DFT results

Task: estimate the r²SCAN result for tetragonal SnNbBa2O6 (No. 123).
Answer: average DOS within approximately ±0.2 eV of the Fermi level 0.314 states/eV per atom, isotropic shear modulus μ (Hill approximation) 85.77 GPa, VRH-averaged elastic modulus E 201.0 GPa, elastic stiffness c11 218.6 GPa, elastic stiffness c12 21.93 GPa and elastic stiffness c13 51.87 GPa

Task: estimate the WC result for orthorhombic GaMo (No. 63).
Answer: average DOS within approximately ±0.2 eV of the Fermi level 0.842 states/eV per atom and mean Fermi speed 3.487 10⁵ m/s

Task: estimate the GGA-PBEsol result for hexagonal ordered Zr0.5Ti0.5N (No. 187).
Answer: average DOS within approximately ±0.2 eV of the Fermi level 0.274 states/eV per atom, mean Fermi speed 4.286 10⁵ m/s, direction-averaged Drude plasma frequency 4.445 eV, intraband plasma frequency ω_p (E ∥ ab) 3.485 eV, c-axis Drude plasma frequency 5.915 eV and (ρλ)_avg over directions 14.12 10⁻¹⁶ Ω m²

Q: What does r²SCAN give for hexagonal Rh3NaB (No. 191) (on the lattice of NaPt3B)?
A: The average DOS within approximately ±0.2 eV of the Fermi level is 1.007 states/eV per atom.

Task: estimate the optB86b-vdW result for rhombohedral Zr2Y (No. 166).
Answer: average DOS within approximately ±0.2 eV of the Fermi level 1.382 states/eV per atom and mean Fermi speed 2.706 10⁵ m/s

Q: What does r²SCAN give for cubic iron monosilicide (FeSi) (No. 221) (at 9 GPa)?
A: The average DOS within approximately ±0.2 eV of the Fermi level is 0.325 states/eV per atom, the mean Fermi speed is 1.677 10⁵ m/s, the isotropic shear modulus μ (Hill approximation) is 154.2 GPa, the VRH-averaged elastic modulus E is 397.3 GPa, the elastic stiffness c11 is 555.4 GPa and the elastic stiffness c12 is 190.2 GPa.
Measurements on FeSi (P213) at ambient pressure find a shear modulus of 116.5 GPa (ultrasonic interferometry with synchrotron X-rays) and a Young's modulus of 310 GPa.

Task: estimate the SCAN result for rhombohedral Ga2Zn2Pt2Ag (No. 166).
Answer: average DOS within approximately ±0.2 eV of the Fermi level 0.269 states/eV per atom

Task: estimate the r²SCAN-L result for rhombohedral AlV3Nb2 (No. 166) (+2.4% biaxial strain in the (11-20) plane, other dimensions held).
Answer: average DOS within approximately ±0.2 eV of the Fermi level 1.135 states/eV per atom

Q: What does vdW-DF2 give for monoclinic selenium (Se) (No. 12) (at 4 GPa)?
A: The average DOS within approximately ±0.2 eV of the Fermi level is 0.319 states/eV per atom.

Q: What does r²SCAN+SOC give for ScCdPt2In2 (P-4m2)?
A: The average DOS within approximately ±0.2 eV of the Fermi level is 0.645 states/eV per atom.

Q: What does GGA-PBEsol give for hexagonal Zr3Zn (No. 194) (on the lattice of MgZr3) (remark: doubtful: the average over energy may be far from the value at the Fermi level itself, and can even change the other way)?
A: The average DOS within approximately ±0.2 eV of the Fermi level is 1.304 states/eV per atom.

Q: What does r²SCAN give for ZnNbF6 (P312) (+1.6% biaxial strain in the (0001) plane)?
A: The average DOS within approximately ±0.2 eV of the Fermi level is 1.641 states/eV per atom, the total energy per atom referenced to zero strain is 1.643 meV atom⁻¹ and the average of the two in-plane principal stresses (tension taken as positive) is 1.035 GPa.

Task: estimate the LAK result for hexagonal titanium arsenide (TiAs) (No. 194) (+1.5% uniaxial strain along [11-20]).
Answer: average DOS within approximately ±0.2 eV of the Fermi level 0.479 states/eV per atom, total energy per atom referenced to zero strain 2.133 meV atom⁻¹ and uniaxial tensile stress (negative in compression) 2.433 GPa

Q: What does AM05 give for orthorhombic Zr3TaC2N2 (No. 65)?
A: The average DOS within approximately ±0.2 eV of the Fermi level is 0.291 states/eV per atom.

Task: estimate the r²SCAN+SOC result for LaNi3Cu2 (P6/mmm).
Answer: average DOS within approximately ±0.2 eV of the Fermi level 0.551 states/eV per atom

Task: estimate the mBEEF result for tetragonal FePdOTe (No. 129) (at 3 GPa) (remark: doubtful: it relaxed to a cell whose proportions differ from the given one's by over 8%).
Answer: average DOS within approximately ±0.2 eV of the Fermi level 0.429 states/eV per atom, DOS spin polarization near E_F -34.81 % and highest spin magnetic moment among all atomic sites 3.825 Bohr magnetons

Task: estimate the optB86b-vdW result for rhombohedral RbHg4P2Bi (No. 166).
Answer: average DOS within approximately ±0.2 eV of the Fermi level 0.195 states/eV per atom

Q: What does GGA-PBEsol give for cubic Ni5Sc (No. 216)?
A: The average DOS within approximately ±0.2 eV of the Fermi level is 1.427 states/eV per atom, the isotropic shear modulus μ (Hill approximation) is 87.83 GPa, the VRH-averaged elastic modulus E is 227.7 GPa, the elastic stiffness c11 is 286.9 GPa, the elastic stiffness c12 is 136.3 GPa and the elastic stiffness c44 is 97.33 GPa.

Q: What does HSE12 give for trigonal ZrCu2P2 (No. 164) (on the lattice of Cu2ZrAs2)?
A: The average DOS within approximately ±0.2 eV of the Fermi level is 0.065 states/eV per atom.

Q: What does MS2 give for rhombohedral GaHgSe2 (No. 166)?
A: The average DOS within approximately ±0.2 eV of the Fermi level is 0.197 states/eV per atom and the mean Fermi speed is 11.08 10⁵ m/s.

Task: estimate the GGA-PBEsol result for rhombohedral InB4P2Sb3 (No. 160) (at 4 GPa).
Answer: average DOS within approximately ±0.2 eV of the Fermi level 0.109 states/eV per atom

Task: estimate the HSE result for rhombohedral Lu4S (No. 166).
Answer: average DOS within approximately ±0.2 eV of the Fermi level 0.880 states/eV per atom

Task: estimate the r²SCAN+SOC result for orthorhombic Al4NiRhRu2 (No. 25) (-1% uniaxial strain along [100]).
Answer: average DOS within approximately ±0.2 eV of the Fermi level 0.208 states/eV per atom, total energy per atom referenced to zero strain 1.175 meV atom⁻¹ and uniaxial tensile stress (negative in compression) -2.903 GPa

Task: estimate the r²SCAN result for CoB (Cmcm) (+1.12% shear strain between [010] and [100]).
Answer: average DOS within approximately ±0.2 eV of the Fermi level 0.322 states/eV per atom, mean Fermi speed 3.318 10⁵ m/s, total energy per atom referenced to zero strain 0.497 meV atom⁻¹ and shear stress 1.881 GPa